formula	space group	case	functional	remark	magnetic moment per atom [μB/atom]	measured
CoRu	Pm-3m, No. 221	-	DFT (r2SCAN)	-	1.73	-
MoS4V	P-3m1, No. 164	-	r²SCAN+rVV10	-	0.16	-
BiO3Ru	R3m, No. 160	-	DFT-PBE	-	0.18	-
Ni	Im-3m	-	DFT (LDA)	-	0.55	Ni (bcc, Im-3m): saturation moment per atom = 0.52 μB (film, grown on GaAs(100), thickness up to 3.5 nm)
cubic perovskite KNiF3	Pm-3m	-	vdW-DF-cx	-	0.00	-
FeNi4Se8Y	F-43m, No. 216	at 6 GPa	DFT-PBE	-	0.02	-
Fe3Li2NbO8	R-3m, No. 166	-	revPBE	not the ground state	1.03	-
Cd8Gd3Ir4	Fm-3m, No. 225	-	PBE+U	-	1.48	-
VMo2S3Se3	P3m1	on the lattice of NbMo2S3Se3	PBE+D3(BJ)	-	0.08	-
Br2CuFV	P2/m, No. 10	-	HSEsol	-	0.60	-
layered Li2MnO3	C2/m, No. 12	-1.6% uniaxial strain along [010]	DFT (LDA)	-	0.00	-
CoPd	P63/mmc	-	DFT (r2SCAN)	-	1.15	CoPd (Fm-3m): saturation moment per atom = 1.16 μB (extrapolated to 0 K and infinite field, magnetic induction)
MnN	I-4m2, No. 119	+0.75% biaxial strain in the (001) plane	DFT-PBE	-	0.00	-
FeLaO6Sr3	R-3c, No. 167	-	DFT (r2SCAN)	-	0.00	-
Co4Fe5Ni	R-3m, No. 166	+2.25% biaxial strain in the (0001) plane	DFT-PBEsol	-	2.13	unstrained Co4Fe5Ni (alloy, Im-3m): saturation moment per atom = 2.126 μB (300 K, VSM saturation at room temperature)
Ba2MnAs2O9	P21/m	-	DFT (r2SCAN)	-	0.21	-